Compound, Symmetry, System, Method, Remark, Volume [Å^3/atom], experiment
ordered GaSe0.75S0.25, "P3m1, no. 156", "(0001) biaxial strain, ε = +1%", PBE+D3(BJ), -, 24.1, -
RbH8InN4, P4/n, +0.75% biaxial strain in the (001) plane, PET-MAD-S 1.6+D3(BJ) (machine-learned potential), -, 11.5, -
ordered HgSe0.5Te0.5, "R-3m, no. 166", -, MACE-MPA-0 (machine-learned potential), -, 27.1, -
tetragonal BTO, -, under 8 GPa pressure, PBEsol, -, 12.0, "BaTiO3 (P4mm) at ambient pressure: volume = 12.81 Å³/atom (298 K, diffraction)"
WSSe, "P-6m2, no. 187", -, GFN1-xTB (tight binding), -, 17.9, -
CsCl-type MgSc, -, -, r2SCAN, -, 23.3, -
AgAl3, Cmmm, -, AM05, -, 16.2, -
LiGa2, "P6/mmm, no. 191", -, PBE, -, 17.5, -
Ta2VN3, P-6, -, PET-OMat-S (machine-learned potential), -, 10.8, -
Mo, Fm-3m, -, PBE, -, 16.0, Mo (Im-3m): volume = 15.59 Å³/atom (diffraction)
GaB3N4, "C2/m, no. 12", -, r2SCAN+D3(BJ), -, 10.0, -
HfCo6Ge3Si3, "P-6m2, no. 187", -, MACE-MPA-0 (machine-learned potential), -, 12.6, -
rock salt gallium(III) arsenide, -, -, r2SCAN, -, 19.0, GaAs (F-43m): volume = 22.59 Å³/atom (diffraction)
GdGa, "Cmcm, no. 63", "(001) biaxial strain, ε = +1%", PBEsol, -, 24.0, -
ordered Ta0.5Nb0.5N, "Cm, no. 8", -, PET-OMat-S (machine-learned potential), -, 11.0, -
Al5P4As, I-4, -, PBEsol, -, 20.9, -
Ni3Co3Sn2, "Pmm2, no. 25", -, PBEsol, -, 12.4, -
NbW3S7Se, Pm, -2% uniaxial strain along [100], GFN1-xTB (tight binding), -, 16.8, -
MgHgSe2, R3m, -, MACE-MPA-0 (machine-learned potential), -, 29.0, -
MoWO5, "Pmc21, no. 26", -, PET-OMat-S (machine-learned potential), doubtful: it relaxed to a cell whose proportions differ from the given one's by over 8%, 16.7, -
KSnAs, "P63mc, no. 186", -, MS2, -, 31.3, volume = 31.21 Å³/atom (diffraction)
IrCu2, "P-3m1, no. 164", -, WC, -, 12.6, -
L11 PtAg, R-3m, -, AM05, -, 15.5, -
anti-Ruddlesden-Popper Sr4Sb2O, I4/mmm, -, SevenNet-0 (machine-learned potential), -, 30.9, -